{"formula": "Sn₄GeSi₃", "sg": "R3m, no. 160", "xc": "GGA-PBEsol", "volume [Å³/atom]": 27.1}
{"formula": "MgLaCuP₂", "sg": "P3m1, no. 156", "case": "-0.8% biaxial strain in the (11-20) plane", "xc": "PBEsol+D3(BJ)", "volume [Å³/atom]": 19.2}
{"formula": "MgSnSbBi", "sg": "R3m, no. 160", "xc": "r²SCAN", "volume [Å³/atom]": 36.1}
{"formula": "In₂Al₃As₂Sb₃", "sg": "R3m, no. 160", "xc": "r2SCAN+SOC", "volume [Å³/atom]": 29.0}
{"formula": "Ti₂Ta₃", "sg": "C2/m, no. 12", "xc": "GGA-PBEsol", "volume [Å³/atom]": 17.2}
{"formula": "Hg4S2SeTe", "sg": "C2/m", "xc": "PET-OMat-S (machine-learned potential)", "volume [Å³/atom]": 24.4}
{"formula": "Tm2In", "sg": "P63/mmc", "case": "at 4 GPa", "experimental value": "Tm2In (P63/mmc) at ambient pressure: volume 26.58 Å³/atom (diffraction)", "xc": "PET-OMat-S (machine-learned potential)", "volume [Å³/atom]": 25.4}
{"formula": "IrAgTe₄", "sg": "P2/m, no. 10", "case": "at 1 GPa", "xc": "r2SCAN+SOC", "volume [Å³/atom]": 26.7}
{"formula": "Cd₂MnO₃", "sg": "P6₃mc, no. 186", "xc": "HISS", "remark": "not the ground state", "volume [Å³/atom]": 15.2}
{"formula": "TaSn3S5Se3", "sg": "Pm", "xc": "rVV10", "volume [Å³/atom]": 24.8}
{"formula": "Tl₂PtBr₅Cl", "sg": "I4mm, no. 107", "xc": "WC", "volume [Å³/atom]": 27.5}
{"formula": "HgZnTe₂", "sg": "I4̄2d, no. 122", "case": "at 4.5 GPa", "xc": "r²SCAN", "volume [Å³/atom]": 29.2}
{"formula": "TiS₂", "sg": "P4₂/mnm, no. 136", "experimental value": "TiS2 (C2/m): volume 39.12 Å³/atom (diffraction)", "xc": "HISS", "volume [Å³/atom]": 19.3}
{"formula": "hexagonal La₂O₃", "experimental value": "La2O3 (Ia-3): volume 18.62 Å³/atom (diffraction)", "xc": "PET-OMAD-S (machine-learned potential)", "remark": "doubtful: it relaxed to a cell whose proportions differ from the given one's by over 8%", "volume [Å³/atom]": 15.8}
{"formula": "LuWO₄", "sg": "Cmmm, no. 65", "xc": "HSE", "volume [Å³/atom]": 12.6}
{"formula": "LuCoH₆", "sg": "R3̄m, no. 166", "case": "+2.25% biaxial strain in the (0001) plane", "xc": "r²SCAN", "volume [Å³/atom]": 7.2}